{"compound": "Pb2Te2Se", "space_group": "Cmcm", "method": "HSE06", "remark": "doubtful: it includes the strain energy of another functional's geometry", "formation energy per atom [eV atom⁻¹]": -0.26}
{"compound": "C₇H₄Br₂O", "space_group": "P2₁, no. 4", "method": "r²SCAN+D3(BJ)", "formation energy per atom [eV atom⁻¹]": -0.15}
{"compound": "ordered BaMo₀.₅W₀.₅O₃", "space_group": "Fm3̄m, no. 225", "method": "BLYP", "remark": "doubtful: it includes the strain energy of another functional's geometry", "formation energy per atom [eV atom⁻¹]": -2.61}
{"compound": "Hf₄NiAs", "space_group": "P4/mcc, no. 124", "method": "GGA-PBEsol", "formation energy per atom [eV atom⁻¹]": -0.58}
{"compound": "Cd5Zn2Se2Te5", "space_group": "R3m", "method": "LDA", "remark": "doubtful: it includes the strain energy of another functional's geometry", "formation energy per atom [eV atom⁻¹]": -0.31}
{"compound": "Zr₃AlTe", "space_group": "Cmcm, no. 63", "method": "r²SCAN+SOC", "formation energy per atom [eV atom⁻¹]": -0.46}
{"compound": "Sn₂ZrS₃Te₃", "space_group": "P3m1, no. 156", "method": "r²SCAN+rVV10", "formation energy per atom [eV atom⁻¹]": -0.68}
{"compound": "In₄Ga₂P₃As₃", "space_group": "P3m1, no. 156", "method": "GGA-PBEsol", "formation energy per atom [eV atom⁻¹]": -0.22}
{"compound": "Ag₉Li", "space_group": "Pmmm, no. 47", "method": "optB88-vdW", "remark": "doubtful: it includes the strain energy of another functional's geometry", "formation energy per atom [eV atom⁻¹]": -0.04}
{"compound": "Hf3Pd2In3", "space_group": "P-62m", "method": "r²SCAN+SOC", "formation energy per atom [eV atom⁻¹]": -0.51}
{"compound": "Sn₂Ge₅Se₇", "space_group": "R3̄m, no. 166", "method": "GGA-PBEsol", "formation energy per atom [eV atom⁻¹]": -0.29}
{"compound": "CuSnZn2O4", "space_group": "P2/m", "method": "GGA-PBEsol", "formation energy per atom [eV atom⁻¹]": -1.12}
{"compound": "NiAl₂", "space_group": "Fm3̄m, no. 225", "method": "LDA", "formation energy per atom [eV atom⁻¹]": -0.45}
{"compound": "Cd₄SnS₄Te", "space_group": "R3m, no. 160", "method": "rVV10", "remark": "doubtful: it includes the strain energy of another functional's geometry", "formation energy per atom [eV atom⁻¹]": -0.52}
{"compound": "MoRu", "space_group": "R-3m", "method": "WC", "formation energy per atom [eV atom⁻¹]": 0.13}
{"compound": "ScCrO₄", "space_group": "I4₁/amd, no. 141", "system": "input cell in Fddd, No. 70", "method": "r²SCAN", "formation energy per atom [eV atom⁻¹]": -2.67}
{"compound": "WAs", "space_group": "P4/nmm, no. 129", "method": "RPA@r²SCAN", "formation energy per atom [eV atom⁻¹]": 0.09}
{"compound": "Zr₃TaSn₂", "space_group": "P3̄m1, no. 164", "method": "r²SCAN", "formation energy per atom [eV atom⁻¹]": -0.38}
{"compound": "FeSe₄", "space_group": "C2/m, no. 12", "method": "SCAN", "remark": "doubtful: it includes the strain energy of another functional's geometry", "formation energy per atom [eV atom⁻¹]": -0.10}
{"compound": "C₁₆H₂₈N₂O₂Zn", "space_group": "C2, no. 5", "method": "rev-vdW-DF2", "remark": "doubtful: it includes the strain energy of another functional's geometry", "formation energy per atom [eV atom⁻¹]": -0.20}
{"compound": "Hf₃RhMn₂Al₃", "space_group": "P6̄2m, no. 189", "method": "r²SCAN", "formation energy per atom [eV atom⁻¹]": -0.49}
{"compound": "NiAs-type beryllium telluride", "space_group": "P6₃/mmc, no. 194", "method": "HSE06", "remark": "doubtful: it includes the strain energy of another functional's geometry", "formation energy per atom [eV atom⁻¹]": 0.06}
{"compound": "Hf₃Ti₃CoSeS", "space_group": "P6̄, no. 174", "method": "GGA-PBEsol", "formation energy per atom [eV atom⁻¹]": -0.81}
{"compound": "TaRu4Al3", "space_group": "P4/mmm", "method": "PET-OMAD-S (machine-learned potential)", "formation energy per atom [eV atom⁻¹]": -0.69}
{"compound": "MnAs₂O₆", "space_group": "P3̄1m, no. 162", "method": "GGA-PBEsol", "formation energy per atom [eV atom⁻¹]": -1.38}
{"compound": "Ge₇Si₂C₃", "space_group": "P3m1, no. 156", "method": "OFR2", "remark": "doubtful: it includes the strain energy of another functional's geometry", "formation energy per atom [eV atom⁻¹]": 0.45}
{"compound": "C6H2Br2N2O", "space_group": "P212121", "method": "HSE06+D3(BJ)", "remark": "doubtful: it includes the strain energy of another functional's geometry", "formation energy per atom [eV atom⁻¹]": 0.13}
{"compound": "Na₂CoS₂", "space_group": "Ibam, no. 72", "method": "r²SCAN", "formation energy per atom [eV atom⁻¹]": -0.98}
{"compound": "Mo₄GaSiC₂", "space_group": "P6̄m2, no. 187", "method": "r²SCAN-L", "formation energy per atom [eV atom⁻¹]": -0.13}
{"compound": "lanthanum antimonide", "space_group": "F4̄3m, no. 216", "measured": "LaSb (Fm-3m): formation enthalpy = -261.1 kJ/mol, or -1.353 eV/atom (300 K, direct-reaction isoperibol calorimetry)", "method": "r²SCAN", "formation energy per atom [eV atom⁻¹]": -0.97}
{"compound": "LiMnBi", "space_group": "P4/nmm, no. 129", "method": "HSE06", "remark": "not the ground state; doubtful: it includes the strain energy of another functional's geometry", "formation energy per atom [eV atom⁻¹]": -0.27}
{"compound": "La₂CoIr₃B₄C₂", "space_group": "P4₂/nnm, no. 134", "method": "r²SCAN", "formation energy per atom [eV atom⁻¹]": -0.59}